How well do first-principles methods describe C40 NbSi2 (P6422)?

Formation energy
- calculated, PET-OMAD-S (machine-learned potential): -0.657 eV/atom
- calculated, r2SCAN+rVV10: -0.563 eV/atom
- calculated, DFT-LDA: -0.643 eV/atom
- calculated, SevenNet-0 (machine-learned potential): -0.563 eV/atom
- calculated, DFT (PBEsol): -0.663 eV/atom
- calculated, r2SCAN meta-GGA: -0.535 eV/atom
- calculated, PET-OMat-S (machine-learned potential): -0.538 eV/atom
- calculated, PBE+rVV10L: -0.59 eV/atom
- calculated, MACE-MPA-0 (machine-learned potential): -0.567 eV/atom
- calculated, DFT (PBE): -0.564 eV/atom
- expt.: -32.1 kcal/mol, or -0.464 eV/atom (formation enthalpy, 298 K)
- expt.: -138 kJ/mol, or -0.477 eV/atom (formation enthalpy, 298 K)

Lattice constant a
- calculated, DFT (PBEsol): 4.769 Å
- calculated, r2SCAN meta-GGA: 4.796 Å
- calculated, DFT (PBE): 4.813 Å
- expt.: 4.8 Å (C40)

C12
- calculated, DFT (PBEsol): 75.54 GPa
- calculated, PET-OMAD-S (machine-learned potential): 58.32 GPa
- calculated, PET-OMat-S (machine-learned potential): 72.82 GPa
- calculated, r2SCAN meta-GGA: 68.08 GPa
- calculated, DFT (PBE): 69.39 GPa
- expt.: 75.9 GPa (single crystal, resonant ultrasound spectroscopy)